DFT results

Ni₄V₂Ge₅ in Ibam | PET-OMat-S (machine-learned potential) | volume: 14 Å³ per atom
CaPAsO6 in P312, on the lattice of CaSbAsO6 | GGA-PBEsol (remark: doubtful) | hole mass (harmonic mean over directions): 4.004 m_e
RhPt₈ in I4/mmm | WC | density of states within about 0.2 eV of the Fermi level: 1.882 states/eV per atom
Sc₆RuTe₂ in P-62m | GGA-PBEsol | volume: 21 Å³ per atom
Ta₂Mn₃Al in Cmmm, +1.2% biaxial strain in the (001) plane | PBEsol+DMFT | largest lasting moment of a d shell in the paramagnet: 0.675 μB | largest instantaneous moment of a d shell: 1.958 μB | mass enhancement of the quasiparticles: 1.649
Cd₂OSe in P4/nmm | MS1 | density of states within about 0.2 eV of the Fermi level: 0.173 states/eV per atom
MgGeZnSe3 in P3m1, at 1 GPa | WC | volume: 21 Å³ per atom
P₂TeO₈ in C2/m | revPBE0+SOC | theoretical smallest direct gap: 4.168 eV
La₂TiZnAs₂O₂ in P-4m2, +1.5% uniaxial strain along [100] | PBEsol+DMFT | largest lasting moment of a d shell in the paramagnet: 0.491 μB | largest instantaneous moment of a d shell: 1.698 μB | mass enhancement of the quasiparticles: 1.359
MgAu₂SnSe₄ in I-4 | GGA-PBEsol | theoretical band gap: 0.0 eV
Zn₄Bi₂O in I4/mmm | r2SCAN meta-GGA | volume: 20 Å³ per atom
BiSc3O6 in R-3 | MACE-MPA-0 (machine-learned potential) | shear modulus (Hill average): 61.12 GPa | Young's modulus (Hill average): 157.9 GPa | elastic constant C11: 261.8 GPa | elastic constant C12: 115.3 GPa | elastic constant C13: 62.46 GPa | elastic constant C33: 174.9 GPa
SrCuSeF in P4/nmm, -1.5% biaxial strain in the (001) plane | HLE17 | theoretical band gap: 2.4 eV; vs measured: SrCuSeF (P4/nmm): optical gap 2.8 eV (at an unstated temperature, by optical transmission, on a film)
Ca₂Ti₂S₃O₃ in Fmm2 | HSE06 hybrid DFT | theoretical band gap: 1.3 eV
rock-salt LaSb in Fm-3m | GGA-PBEsol | density: 6.442 g/cm³ | mean distance to the nearest neighbour: 3.227 Å | lattice constant a: 6.453 Å | mean distance from the La site to its 6 nearest neighbours: 3.227 Å; vs measured: a = 6.488 Å (NaCl type)
RuRhNi₂Cu₈ in I4/mmm | optB88-vdW | density of states within about 0.4 eV of the Fermi level: 0.895 states/eV per atom | largest spin moment on one atom: 0.338 μB
MgAu₅Sn in P4/mmm | HSEsol | lowest optical phonon at the zone centre (negative if imaginary): 54.27 cm⁻¹
SrLa₄Mg in P4/mmm | HISS | density of states within about 0.2 eV of the Fermi level: 1.123 states/eV per atom
TaHfW₂ in Fm-3m | GGA-PBEsol | formation energy: 0.1 eV per atom
Ti₂GaN MAX phase, +0.75% uniaxial strain along [0001] | r2SCAN+D3(BJ) | volume: 13 Å³ per atom
BiSCl (bismuth thiochloride) in Pnma, on the lattice of BiSBr | PBEsol+D3(BJ) | electron effective mass: 0.45 electron masses
AgCl (silver monochloride) in R3m | MACE-MPA-0 (machine-learned potential) | shear modulus (Hill average): 2.62 GPa | Young's modulus (Hill average): 7.65 GPa | elastic constant C11: 35.48 GPa | elastic constant C12: 30.20 GPa | elastic constant C13: 27.97 GPa | elastic constant C33: 38.10 GPa; vs measured: AgCl (Fm-3m): shear modulus 7.1 GPa, Young's modulus 19.99 GPa (single crystal)
C₃₄H₄₂N₆NiS₄ in P-1 | r2SCANh | theoretical smallest direct gap: 1.193 eV
Sr4PdAg3 in R-3m | HSE06 hybrid DFT (remark: without LO-TO splitting) | highest zone-center phonon: 126 cm⁻¹